## ordered In0.2Ga0.8P (Imm2), v_Ga⁰ (site 1 of 2), 30-atom supercell
DFT (LDA) results
remark: doubtful: the moment doesn't fit the electron count, so bands are partly filled on this k-mesh
calculated largest energy gap near the Fermi level: 0.694 eV
calculated HOMO-LUMO energy gap ΔEHL: 0.000 eV

## HfZr2Ti2N5 (hafnium zirconium titanium nitride) (Cm), Ti_Zr⁰ (site 2 of 2), 30-atom supercell, elemental reference states
DFT (r2SCAN) results
formation energy: 0.1 eV

## W2MoS3Se3 (Cm)
vdW-DF-cx results
remark: doubtful
electron effective mass: 0.55 m0

## Zr3Si (zirconium silicide) (P42/n), (100) surface plane, 10.9 Å thick film
DFT (r2SCAN) results
mean NN distance: 2.750 angstrom
film thickness measured between the outermost atomic centers: 10.15 angstrom
shortest interatomic contact: 2.659 angstrom

## HfZr2GeO8 (Pmmm)
DFT (PBEsol) results
ΔEf: -3.0 eV/atom

## LiNiOS (P3m1), (11-20) surface plane, 4.5 Å thick film
BLYP results
density of states N(E) averaged over approximately EF ± 0.2 eV: 0.732 states/eV per atom

## ordered Cd0.8Zn0.2Se (Cm)
PW91 results
mean atomic volume: 29 A^3/atom

## YTaO4 (yttrium tantalum oxide) (P21), (100) surface plane, 15.5 Å thick film
HSE06@PBE results
calculated smallest valence-to-conduction band gap at the same k-point: 4.888 eV
measured: bulk YTaO4 (C2/c): band gap = 5.0 eV (transmittance)